First-principles data

formula  space group  case  experiment  theory  result
1T-TaS2  P-3m1  Se substituting for S, 1 in 18  -  PBE+D3(BJ)  length of lattice vector a 3.334 angstrom; c-axis lattice parameter 5.804 angstrom; average distance from the impurity site to the 3 nearest atoms 2.588 angstrom; relative variation of the volume per atom 0.866 %
tungsten dinitride (WN2)  Fd-3m, No. 227  C(N) center, 1 in 16  -  GGA-PBE  length of lattice vector a 8.602 angstrom; average distance from the impurity site to the 2 nearest atoms 1.927 angstrom; relative variation of the volume per atom 0.933 %
nickel orthosilicate (Ni2SiO4)  Fd-3m, No. 227  -  a = 8.02 Å (spinel, high-pressure form), density = 5.351 g/cm³ (spinel, single crystal, 298 K)  GGA-PBE  length of lattice vector a 8.124 angstrom; mass density 5.191 g/cc; mean nearest-neighbor separation 1.790 angstrom; mean Si–neighbor distance (4 nearest neighbors) 1.673 angstrom
beta-tin nitride  -  -  Sn3N4 (γ, spinel, Fd-3m): density = 7.42 g/cm³  GGA-PBEsol  length of lattice vector a 8.831 angstrom; c-axis lattice parameter 3.436 angstrom; mass density 5.898 g/cc; mean nearest-neighbor separation 2.030 angstrom; shortest interatomic distance d_min 2.025 angstrom
alpha-gallium fluoride  -  -  a = 5.012, c = 12.99 Å (293 K, diffraction)  r²SCAN  length of lattice vector a 4.936 angstrom; c-axis lattice parameter 13.10 angstrom
Hf3C2N  I4/mmm  -  -  GGA-PBEsol  length of lattice vector a 3.230 angstrom; c-axis lattice parameter 13.71 angstrom; mass density 13.31 g/cc; mean nearest-neighbor separation 2.275 angstrom; shortest interatomic distance d_min 2.265 angstrom
AlCu2InO4  P-3m1, No. 164  Ge(Al) center, 1 in 4  -  GGA-PBEsol  length of lattice vector a 3.105 angstrom; c-axis lattice parameter 11.56 angstrom; average distance from the impurity site to the 6 nearest atoms 2.091 angstrom; relative variation of the volume per atom 2.575 %
Li2O  Fm-3m  -  a = 4.628 Å (antifluorite), density = 2.012 g/cm³ (given as specific gravity)  GGA-PBE  length of lattice vector a 4.626 angstrom; mass density 2.004 g/cc; mean nearest-neighbor separation 2.003 angstrom; shortest interatomic distance d_min 2.003 angstrom
Pd3Ti2  Cmcm, No. 63  -  a = 14.33, b = 4.64, c = 4.61 Å (diffraction, on the paper's own axes)  GGA-PBEsol  length of lattice vector a 14.09 angstrom; lattice parameter b 4.686 angstrom; c-axis lattice parameter 4.559 angstrom; mass density 9.159 g/cc; mean nearest-neighbor separation 2.611 angstrom; shortest interatomic distance d_min 2.590 angstrom
Br3Cl3Rb2Sn  Fmm2, No. 42  -  -  r²SCAN  length of lattice vector a 10.42 angstrom; lattice parameter b 10.53 angstrom; c-axis lattice parameter 10.54 angstrom
Al2InN3  P3m1, No. 156  Ge(Al) center (site 1 of 4), 1 in 12  -  GGA-PBEsol  length of lattice vector a 3.239 angstrom; c-axis lattice parameter 15.97 angstrom; average distance from the impurity site to the 4 nearest atoms 1.912 angstrom; relative variation of the volume per atom 0.231 %
Al5As4Sb  Cm, No. 8  S(As) center (site 1 of 4), 1 in 12  -  GGA-PBE  length of lattice vector a 7.153 angstrom; lattice parameter b 4.134 angstrom; c-axis lattice parameter 16.89 angstrom; average distance from the impurity site to the 4 nearest atoms 2.501 angstrom; relative variation of the volume per atom -0.241 %